{"formula": "m-HfO2", "xc": "DFT (PBE)", "calculated min. direct gap [eV]": 4.205, "measured": "smallest direct gap = 5.61 eV (monoclinic, powder, 300 K, diffuse reflectance)"}
{"formula": "BaFe2TiO6", "sg": "No. 146", "xc": "DFT (PBEsol)", "calculated min. direct gap [eV]": 0.721}
{"formula": "V2O5", "sg": "No. 139", "case": "pressure: 5 GPa", "xc": "r2SCAN meta-GGA", "dilatation ΔV/V [%]": -3.328}
{"formula": "cubic CoGe", "xc": "SevenNet-l3i5 (machine-learned potential)", "E_form [eV per atom]": -0.2}
{"formula": "In4GaAlN6", "sg": "No. 156", "case": "[11-20] axis strained uniaxially by +2%", "xc": "GFN1-xTB (tight binding)", "total energy per atom referenced to zero strain [meV/atom]": 1.779, "σ_uniaxial (tensile > 0) [GPa]": 1.811}
{"formula": "HfWV2O8", "sg": "Cmmm", "case": "spins ferromagnetic", "xc": "DFT-LDA", "magnetic moment [μB per atom]": 0.3}
{"formula": "ordered W0.5Mo0.5O3", "sg": "No. 11", "xc": "DFT (PBEsol)", "remark": "doubtful: it includes the strain energy of another functional's geometry", "E_form [eV per atom]": -2.1}
{"formula": "ordered Cd0.25Zn0.75O", "sg": "No. 8", "case": "pressure: 8 GPa", "xc": "DFT (PBE)", "electron band mass [m_e]": 0.09}
{"formula": "R-Nb2O5", "case": "[100] axis strained uniaxially by -1%", "xc": "DFT (PBEsol)", "harmonic mean of the directional hole effective masses [m_e]": 1.942, "total energy per atom referenced to zero strain [meV/atom]": 0.847, "σ_uniaxial (tensile > 0) [GPa]": -1.892}
{"formula": "AuAlO2", "sg": "No. 156", "xc": "MACE-MPA-0 (machine-learned potential)", "lowest zone-centre optic mode frequency (negative when imaginary) [cm-1]": -34.54}
{"formula": "Co3Pt2Ni3", "sg": "No. 6", "case": "[010] axis strained uniaxially by +4.5%", "xc": "SevenNet-0 (machine-learned potential)", "total energy per atom referenced to zero strain [meV/atom]": 13.33, "σ_uniaxial (tensile > 0) [GPa]": 6.712}
{"formula": "Zn2ScAl3O8", "sg": "No. 166", "case": "(0001) biaxial strain, ε = +1.6%", "xc": "WC", "mean atomic volume [Å³ per atom]": 10}
{"formula": "PdIr", "sg": "No. 166", "case": "(0001) biaxial strain, ε = +2.4%", "xc": "PET-OMat-S (machine-learned potential)", "mean atomic volume [Å³ per atom]": 15}
{"formula": "GaAlSb2", "sg": "P3m1", "xc": "PET-OMAD-S (machine-learned potential)", "mean atomic volume [Å³ per atom]": 29}
{"formula": "ordered AlP0.5As0.5", "sg": "No. 46", "xc": "DFT (PBEsol)", "E_form [eV per atom]": -0.5}
{"formula": "Cd2PbSSe2", "sg": "No. 119", "xc": "DFT (PBE)", "lowest zone-centre optic mode frequency (negative when imaginary) [cm-1]": 25.12}
{"formula": "ScCuS2", "sg": "No. 156", "xc": "SCAN", "E_form [eV per atom]": -1.5}
{"formula": "ordered Mn3Al0.5Ga0.5C", "sg": "No. 225", "case": "AFM, alternating (111) planes", "xc": "optB88-vdW", "density of states N(E) averaged over approximately E_F ± 0.2 eV [states/eV per atom]": 0.839, "highest spin moment of any atom [μB]": 1.591}
{"formula": "PtBrCl", "sg": "No. 9", "case": "(010) biaxial strain, ε = +0.5%", "xc": "rev-vdW-DF2", "electron band mass [m_e]": 0.59}
{"formula": "ordered Sn0.25Si0.75O2", "sg": "No. 156", "xc": "DFT-LDA", "harmonic mean of the directional hole effective masses [m_e]": 2.131}
{"formula": "ordered Mg0.5Zn0.5O", "sg": "No. 156", "case": "(0001) biaxial strain, ε = -1.5%", "xc": "PET-MAD-S 1.6 (machine-learned potential)", "total energy per atom referenced to zero strain [meV/atom]": 4.142, "average in-plane normal stress (+ tensile, − compressive) [GPa]": -3.911}
{"formula": "PtCrO2", "sg": "R-3m", "xc": "r2SCAN+rVV10", "remark": "not the ground state; doubtful", "density of states N(E) averaged over approximately E_F ± 0.2 eV [states/eV per atom]": 0.120}
{"formula": "W2B", "sg": "No. 60", "xc": "r2SCAN meta-GGA", "E_form [eV per atom]": -0.1, "measured": "W2B (I4/mcm): formation enthalpy = -87 kJ/mol (single crystal)"}
{"formula": "Pt4Ni2Ge3", "sg": "No. 38", "case": "[001] axis strained uniaxially by +1%", "xc": "DFT (PBEsol)", "average lateral strain [%]": -0.490}